MoSTe in R3m, +2% uniaxial strain along [1-100] by optB88-vdW (remark: without LO-TO splitting) => highest zone-center phonon 392 cm⁻¹
w-BN in P63mc, +1.2% biaxial strain in the (0001) plane by non-SCC DFTB (tight binding) (remark: without LO-TO splitting) => highest zone-center phonon 944 cm⁻¹; vs lab value: unstrained BN (hexagonal layered (h-BN), P63/mmc): highest zone-centre phonon 1365 cm⁻¹ (powder, Raman spectroscopy)